Simulation summary

Np (Pnma) by DFT (r2SCAN) -> modulus of elasticity in shear 108 GPa, tensile modulus 265 GPa, Poisson's ratio σ 0.22, mass density 21.7 g/cm^3, hydrostatic bulk modulus 155 GPa, A^U 0.20; vs expt.: shear modulus 82 GPa (polycrystal, 298 K, From ultrasonic shear speed), Young's modulus 200 GPa (polycrystal, 298 K, From ultrasonic longitudinal and shear speeds), Poisson's ratio 0.22 (polycrystal, 298 K, From ultrasonic longitudinal and shear speeds), density 20.25 g/cm³ (α, 298 K, direct measurement), bulk modulus 118 GPa (α, 298 K, high-pressure X-ray diffraction)
La2Co3Si5 (Ibam) by DFT (r2SCAN) -> modulus of elasticity in shear 72.5 GPa, tensile modulus 183 GPa, Poisson's ratio σ 0.26, mass density 6.12 g/cm^3, hydrostatic bulk modulus 126 GPa, A^U 0.39
La6Ge2SbSe3 (C2/m) by r2SCAN+rVV10 -> modulus of elasticity in shear 37.8 GPa, tensile modulus 94.9 GPa, Poisson's ratio σ 0.25, mass density 6.10 g/cm^3, hydrostatic bulk modulus 64.2 GPa, A^U 1.2
Pt2InGe2 (C2/m) by DFT (r2SCAN) -> modulus of elasticity in shear 42.7 GPa, tensile modulus 115 GPa, Poisson's ratio σ 0.34, mass density 11.6 g/cm^3, hydrostatic bulk modulus 118 GPa, A^U 0.93
Mo2RuAl (Immm) by DFT (r2SCAN) -> modulus of elasticity in shear 130 GPa, tensile modulus 332 GPa, Poisson's ratio σ 0.27, mass density 9.14 g/cm^3, hydrostatic bulk modulus 245 GPa, A^U 0.19
MnTe2S6 (C2/m) by r2SCAN+rVV10 -> modulus of elasticity in shear 10.4 GPa, tensile modulus 27.8 GPa, Poisson's ratio σ 0.34, mass density 4.04 g/cm^3, hydrostatic bulk modulus 24.1 GPa, A^U 5.4
CoAg3Al6 (P3m1) by DFT (r2SCAN) -> modulus of elasticity in shear 58.8 GPa, tensile modulus 150 GPa, Poisson's ratio σ 0.28, mass density 5.52 g/cm^3, hydrostatic bulk modulus 111 GPa, A^U 0.37
Sc6In2BO (Fm-3m) by DFT (r2SCAN) -> modulus of elasticity in shear 75.1 GPa, tensile modulus 178 GPa, Poisson's ratio σ 0.19, mass density 4.64 g/cm^3, hydrostatic bulk modulus 94.5 GPa, A^U 0.00